Sb4O5Br2 in #14 | r²SCAN | volume: 21.2 Å³/atom; vs experiment: volume 20.61 Å³/atom (293 K, diffraction)
Gd3Pt4 intermetallic in #148, 155Gd Mössbauer spectrum | r²SCAN | isomer shift against a source in SmPd3 (Gd): 0.23 mm/s | quadrupole coupling (Gd): -2.56 mm/s | field gradient Vzz (Gd): -5.81 ×10²¹ V/m² | field gradient's asymmetry (Gd): 0.54
Ti4WAu3 intermetallic in #123 | r²SCAN | mean Bader charge (Ti): 1.35 e | mean Bader charge (W): -1.23 e | mean Bader charge (Au): -1.39 e
C14H32B2CoO18 in #2 | r2SCAN+rVV10 | formation energy: -0.82 eV/atom
K2LiVAs2 (potassium lithium vanadium arsenide) in #72 | r2SCAN+rVV10 | net magnetic moment: 0.33 μB/atom
HfTi3N4 (hafnium titanium nitride) in #65 | r²SCAN | bulk modulus: 285 GPa
TlSrGaF6 (thallium strontium gallium fluoride) in #149 | r²SCAN | hole mass (in the ab plane): 1.7 m_e | hole mass (along c): 1.4 m_e
NbCo2B in P21/c | r²SCAN | net magnetic moment: 0.00 μB/atom